K2PbF6 (P-31c, no. 163) | DFT (PBEsol) | cell volume per atom 19.7 Å³/atom
KIrTe2 (R-3m, no. 166) | r²SCAN+rVV10 | cell volume per atom 27.6 Å³/atom
LiZnN (P63mc) | rev-vdW-DF2 | cell volume per atom 11.3 Å³/atom [experiment: LiZnN (F-43m): volume 9.67 Å³/atom (diffraction)]
RbTlCl2 (Fm-3m, no. 225) | r²SCAN+rVV10 | cell volume per atom 28.3 Å³/atom